{"formula": "Ca1 O6 Sr1 Ti2", "sg": "Cmmm", "case": "+1% biaxial strain parallel to (001)", "xc": "SevenNet-l3i5 (machine-learned potential)", "E(ε) − E(0) [meV/atom]": 2.157, "mean in-plane stress σ∥ (positive = tensile) [GPa]": 2.877}
{"formula": "Ga1 O4 P1", "sg": "C222_1", "case": "uniaxial strain ∥ [010]: +1.6%", "xc": "SevenNet-0 (machine-learned potential)", "atomic volume [Å^3/atom]": 15.2, "lab value": "unstrained Ga1 O4 P1 (C2221): volume = 13.89 Å³/atom (diffraction)"}
{"formula": "Ge4 Hf1 Si4 Ti3", "sg": "C2", "xc": "PET-OMat-S (machine-learned potential)", "atomic volume [Å^3/atom]": 15.7}
{"formula": "vacancy-ordered double perovskite Cs2SnCl6", "sg": "Fm-3m", "xc": "r2SCAN meta-GGA", "static dielectric constant ε0": 5.3}
{"formula": "cubic Cs3AlF6", "case": "uniaxial strain ∥ [111]: +2%", "xc": "GGA-PBEsol", "cell length a [Å]": 9.226, "density [g cm⁻³]": 4.566, "average nearest-neighbour interatomic distance [Å]": 2.207, "shortest Cs–X distance (X in the first shell) [Å]": 2.787, "first-shell Cs bond distance (max.) [Å]": 3.420, "average transverse strain [%]": -0.894, "lab value": "unstrained Cs3AlF6 (Fm-3m): a = 9.323 Å (diffraction)"}
{"formula": "tetragonal SrTiO3", "sg": "I4/mcm", "xc": "GGA-PBEsol", "calculated energy gap [eV]": 1.86, "lab value": "band gap = 3.26 eV (perovskite, single crystal, 3 K, optical absorption)"}
{"formula": "Na6MnCl8", "sg": "Fm-3m", "xc": "DFT-LDA", "magnetization M [μB per atom]": 0.33}
{"formula": "Ge3 Ti2 Zr3", "sg": "P6_3/mcm", "xc": "revTPSS", "remark": "doubtful: it includes the strain energy of another functional's geometry", "ΔEf [eV atom⁻¹]": -0.94}
{"formula": "Ba2 Co3 O6 Sr1", "sg": "P6_322", "xc": "PBE+U", "atomic volume [Å^3/atom]": 18.4}
{"formula": "BiSbO4", "sg": "Cmmm", "xc": "SevenNet-l3i5 (machine-learned potential)", "atomic volume [Å^3/atom]": 14.6, "lab value": "BiSbO4 (C2/c): volume = 12.86 Å³/atom (293 K, diffraction)"}
{"formula": "ferroelectric LiTaO3", "xc": "PET-MAD-S 1.6+D3(BJ) (machine-learned potential)", "atomic volume [Å^3/atom]": 10.3, "lab value": "volume = 10.57 Å³/atom (293 K, diffraction)"}
{"formula": "Cd1 Hf1 Rb2 Se4", "sg": "P-6m2", "case": "-0.75% biaxial strain parallel to (0001)", "xc": "rev-vdW-DF2", "atomic volume [Å^3/atom]": 34.3}